Computed values

Calculations on CuAu-ordered Ga2PAs in P-4m2 (biaxial ε∥ = +0.5%, (001) plane) with HSE06@PBE yield a calculated smallest direct gap of 1.518 eV. Experiment gives GaP0.5As0.5 (alloy, F-43m) a smallest direct gap of 2.04 eV (polycrystal, 1e+17 carriers per cm³, 300 K, electroreflectance).
With PBE0@PBE, we obtain for In2AlGaO6 in Cm (+0.75% biaxial strain in the (001) plane) a calculated smallest direct gap of 4.508 eV.
With rigid-ion Morse (force field), we obtain for AlSc3O6 in R3 (-1.5% uniaxial strain along [0001]) an energy relative to the unstrained cell of 1.905 meV/atom and a uniaxial stress, positive in tension of -3.712 GPa.
Calculations on GeSiO4 in P21 with revPBE+D3(BJ) yield a hole mass (harmonic mean over directions) of 2.774 m_e.
Calculations on PbSiP2 in R3m with MACE-MPA-0 (machine-learned potential) (remark: doubtful: it includes the strain energy of another functional's geometry) yield an energy of formation of 0.09 eV/atom.
Calculations on IrNi5Cu2Al8 in Cmmm (+2.4% [100] uniaxial strain, lateral dimensions fixed) with DFT-PBE yield a density of states within about 0.4 eV of the Fermi level of 0.373 states/eV per atom.
With SevenNet-l3i5 (machine-learned potential), we obtain for MgTiN2 in P63/mmc (remark: without LO-TO splitting) a top optical phonon of 746 cm-1.
Calculations on Mg2SnGeO6 in R3 (+2% uniaxial deformation along [11-20]) with DFT-PBEsol yield a calculated smallest direct gap of 2.947 eV.
With vdW-DF-C09, we obtain for KTaO3 (potassium metatantalate) in R3m an energy of formation of -2.97 eV/atom. When KTaO3 (perovskite, Pm-3m) is measured, the formation enthalpy is -1408 kJ/mol (powder, calorimetry).
With DFT-PBEsol, we obtain for Ga2Al2GeO8 in C2/m (+1% uniaxial deformation along [001]) a volume of 10.3 Å³/atom.
Calculations on Sn5Sb in Cm (shear strain of +2.25% between the [010] and [100] directions) with DFT-PBE yield a density of states within about 0.2 eV of the Fermi level of 0.519 states/eV per atom, an energy relative to the unstrained cell of 0.960 meV/atom and a shear stress of 0.424 GPa.
With vdW-DF-C09, we obtain for LiBiPb2O6 in R3 (-0.5% biaxial strain in the (0001) plane) a volume of 14.1 Å³/atom.
Calculations on Ba3SrTa2O9 in P-3m1 (biaxial ε∥ = -4.5%, (0001) plane) with MACE-MPA-0 (machine-learned potential) yield a volume of 15.4 Å³/atom. As measured, unstrained Ba3SrTa2O9 (P63/mmc) has a volume of 16.34 Å³/atom (diffraction).
Calculations on SnSi5C6 in P3m1 (-2% uniaxial deformation along [0001]) with DFT-PBE yield a mean transverse strain of 0.234 %.
Calculations on W2MoS9 in Cmmm with PET-OMAD-S (machine-learned potential) yield a bulk modulus of 74 GPa.
With rVV10, we obtain for MoAsF in R3m (+1.5% uniaxial deformation along [1-100]) a volume of 16.9 Å³/atom.
With DFT-PBE, we obtain for BaPbHf2O6 in P4/mmm a calculated band gap of 3.40 eV.
Calculations on TiCoCl6 in R3 with DFT (LDA) yield an energy of formation of -1.37 eV/atom.
Calculations on TaAl3 (tantalum trialuminide) in I4/mmm (cell parameters taken from HfAl3) with r²SCAN+rVV10 yield a calculated band gap of 0.00 eV. In the lab, unstrained TaAl3 (I4/mmm) shows a band gap of 0 eV (metallic, no gap).
With PBE+U, we obtain for Li2TaVO6 in R-3 a hole mass (harmonic mean over directions) of 1.874 m_e.
Calculations on In4P3As in Cm with SevenNet-0 (machine-learned potential) (remark: without LO-TO splitting) yield a top optical phonon of 319 cm-1.
With DFT-PBEsol, we obtain for Ge3Si5 in Amm2 (biaxial ε∥ = +1%, (100) plane) (remark: without LO-TO splitting) a top optical phonon of 472 cm-1.
Calculations on Ba3Sn2As4 in P21/c (+3.6% uniaxial strain along [001]) with DFT (LDA) (remark: doubtful: the k-points may have missed a band edge, or a crossing of bands) yield a mean electron mass of 0.60 m_e.
Calculations on La2O3 (lanthanum sesquioxide) in P-3m1 (biaxially strained by +2.4% in the (10-10) plane, cell otherwise fixed) with DFT (LDA) yield a mean distance to the nearest neighbour of 2.427 Å, a shortest distance from O to its first shell of neighbours of 2.362 Å and a longest distance from O to its first shell of neighbours of 2.744 Å.
With DFT-PBE, we obtain for GeSi5N8 in Pm an energy of formation of -0.90 eV/atom.
Calculations on Li3SbTe4 in P-43m with MACE-MPA-0+D3(BJ) (machine-learned potential) yield an energy of formation of -0.40 eV/atom.
Calculations on Nb3VN4 in P-6m2 with PET-OMat-S (machine-learned potential) yield a volume of 10.5 Å³/atom.
Calculations on cubic strontium titanium trioxide with TPSS yield a calculated smallest direct gap of 2.335 eV. Measurements on it find a smallest direct gap of 3.75 eV (cubic perovskite).
With DFT-r2SCAN, we obtain for FeIr2Ni in P-6m2 (cell parameters taken from FeCo2Ni) a density of states within about 0.2 eV of the Fermi level of 1.094 states/eV per atom and a mean Fermi velocity of 3.707 10⁵ m/s.
With DFT-r2SCAN, we obtain for InAlSb2 in R3m (shear strain of +6.75% between the [1-100] and [0001] directions) a calculated smallest direct gap of 0.733 eV.
Calculations on Cu2NF in P-4m2 with DFT-PBE yield a lattice constant a of 2.941 Å, a lattice constant c of 5.603 Å, a density of 5.486 g/cm³ and a mean distance to the nearest neighbour of 1.961 Å.
With DFT-PBE, we obtain for fluorite titanium(IV) oxide (remark: without LO-TO splitting) a top optical phonon of 565 cm-1. As measured, TiO2 (rutile, P42/mnm) has a highest zone-centre phonon of 826 cm⁻¹ (Raman-active B2g mode).